Calculated properties

DFT-r2SCAN run on AlGa3SeTe5 in Cm finished: average volume per atom = 31.4 A^3/atom
HISS run on CeO4Sn in P4/mmm, biaxially strained by -3% in the (001) plane finished: average volume per atom = 11.3 A^3/atom
DFT-r2SCAN run on paratellurite (O2Te) finished: average volume per atom = 15.1 A^3/atom; vs measured: volume = 14.66 Å³/atom (diffraction)
mBEEF run on Cd3HgSe4 in Pm-3m finished: average volume per atom = 23.4 A^3/atom
DFT-HSE06 run on Ba2N2Br in C2/c, -1.6% uniaxial strain along [100] finished: average volume per atom = 25.0 A^3/atom
DFT-r2SCAN run on AgInSnZr in Pmmm finished: average volume per atom = 21.0 A^3/atom
DFT-r2SCAN run on ScTi in Pmma finished: average volume per atom = 20.7 A^3/atom
BEEF-vdW run on GaLuTe3 in Cmc21 finished: average volume per atom = 36.0 A^3/atom
DFT-r2SCAN run on Bi2Sc3Te in C2/m finished: average volume per atom = 26.6 A^3/atom
LDA+U run on MnTe2Zn in P-4m2 finished: average volume per atom = 26.9 A^3/atom
PET-OMat-S (machine-learned potential) run on CoGe in Pnma finished: average volume per atom = 13.3 A^3/atom
vdW-DF3-opt2 run on S2Se4Sn2Ti in P3m1 finished: average volume per atom = 23.7 A^3/atom
DFT-HSE06 run on MgBe2ZnS4 in P-42m, +1% biaxial strain in the (001) plane finished: average volume per atom = 17.8 A^3/atom
BEEF-vdW run on Mg3Si2 in P4/mbm finished: average volume per atom = 19.1 A^3/atom
DFT-HSE06 run on BaS2 in Immm finished: average volume per atom = 30.5 A^3/atom; vs measured: BaS2 (C2/c): volume = 29.04 Å³/atom (diffraction)
DFT-PBEsol run on Cs4TeHI in I4mm finished: average volume per atom = 45.1 A^3/atom
DFT-PBEsol run on As3P5Ta4 in P1 finished: average volume per atom = 16.4 A^3/atom
MACE-MPA-0 (machine-learned potential) run on Nb11Os in Immm, external pressure of 3 GPa finished: average volume per atom = 17.5 A^3/atom
DFT-PBEsol run on LaY in P4/mmm (remark: doubtful) finished: average volume per atom = 32.8 A^3/atom
AM05 run on wulfenite (MoO4Pb) in I41/a finished: average volume per atom = 14.7 A^3/atom; vs measured: volume = 14.90 Å³/atom (diffraction)
HSE06+D3(BJ) run on BrHOTh in R-3m finished: average volume per atom = 17.2 A^3/atom
PET-OMAD-S (machine-learned potential) run on Si2GeSn in Cm finished: average volume per atom = 24.8 A^3/atom
vdW-DF run on Pb3SnS4 in P4/mmm finished: average volume per atom = 28.6 A^3/atom
DFT (LDA) run on Al2As3Ga2Sb in Pmm2 finished: average volume per atom = 23.7 A^3/atom
DFT-PBEsol run on N2Ti3W in Imm2 finished: average volume per atom = 12.2 A^3/atom
r2SCAN+D3(BJ)-ATM run on S3Se3Sn2Zr in P3m1, biaxially strained by +1% in the (0001) plane finished: average volume per atom = 25.1 A^3/atom
DFT-r2SCAN run on AgCu2Pt in Ama2 finished: average volume per atom = 14.0 A^3/atom
PET-OMat-S (machine-learned potential) run on MgPd5P in P4/mmm finished: average volume per atom = 15.4 A^3/atom
AM05 run on CaRh2SrZn in Imm2 finished: average volume per atom = 20.8 A^3/atom
r2SCAN-L run on BeCd2MgTe4 in P-42m finished: average volume per atom = 31.3 A^3/atom
PET-OMAD-S (machine-learned potential) run on CuPPtS2 in Cmc21 finished: average volume per atom = 16.2 A^3/atom
PET-MAD-S 1.6 (machine-learned potential) run on Ag3CaGa2 in Cmmm finished: average volume per atom = 19.4 A^3/atom